Calculations on ordered W$_{1.5}$Mo$_{0.5}$Si in No. 42 with MS2 yield a density of states within about 0.2 eV of the Fermi level of 0.619 states/eV per atom. Calculations on TiSi3O8 in P2/m (+0.5% biaxial strain in the (001) plane) with optB86b-vdW yield a hole mass (harmonic mean over directions) of 1.551 m_e. With LDA (VWN), we obtain for EuRuAs in No. 129 a density of states within about 0.2 eV of the Fermi level of 1.249 states/eV per atom, a spin polarisation near the Fermi level of 29.10 % and a largest spin moment on one atom of 6.733 μB. With DFT-PBEsol, we obtain for PdPt$_{2}$CoGe$_{2}$ in No. 187 a density of states within about 0.2 eV of the Fermi level of 0.567 states/eV per atom. With PET-OMat-S+D3(BJ) (machine-learned potential), we obtain for BiTe$_{2}$I$_{4}$ in No. 2 (remark: without LO-TO splitting) a highest zone-center phonon of 195 cm⁻¹. With DFT-PBEsol, we obtain for Sc$_{2}$TiCu in No. 123 (-1% uniaxial deformation along [001]) a calculated band gap of 0.00 eV. Calculations on IrSeBr in No. 59 with HSE06+D3(BJ) yield an electron effective mass of 0.23 electron masses. With PET-OMAD-S (machine-learned potential), we obtain for MgAuSb in F-43m (+2% biaxial strain in the (001) plane) an energy relative to the unstrained cell of 3.723 meV/atom and a mean in-plane stress, positive in tension of 1.321 GPa. Calculations on Hf$_{4}$N$_{3}$ in No. 12 with DFT-r2SCAN (remark: doubtful: two programs disagree under PBEsol) yield a formation energy of -1.65 eV per atom. Calculations on Cr$_{2}$HgN in No. 59 with OFR2 (remark: doubtful: it includes the strain energy of another functional's geometry) yield a formation energy of -0.15 eV per atom. With DFT (LDA), we obtain for Se$_{2}$O in No. 5 a hole mass (harmonic mean over directions) of 1.076 m_e. Calculations on CaNi2Sb2 in I4/mmm with r²SCAN+rVV10 yield a density of states within about 0.2 eV of the Fermi level of 0.463 states/eV per atom. Experiment gives Sr2NCl (R-3m) a volume of 22.81 Å³/atom (diffraction). With DFT-PBEsol, we obtain for strontium nitride chloride in No. 166 a volume of 22.5 Å³ per atom. Calculations on ScPt6Zn in P4/mmm with HSEsol yield a lowest optical phonon at the zone centre (negative if imaginary) of 86.47 cm⁻¹. As measured, unstrained Mg3BN3 (P63/mmc) has a volume of 12.46 Å³/atom (diffraction). Calculations on magnesium boronitride in No. 123 (under biaxial strain of +1.5% in the (100) plane) with DFT-r2SCAN yield a volume of 10.9 Å³ per atom. With HSE12, we obtain for UFe6Ge6 (uranium iron germanide) in P6/mmm (remark: doubtful: the result may owe much to the strain of another method's geometry) a density of states within about 0.4 eV of the Fermi level of 0.198 states/eV per atom and a spin polarisation near the Fermi level of -14.10 %.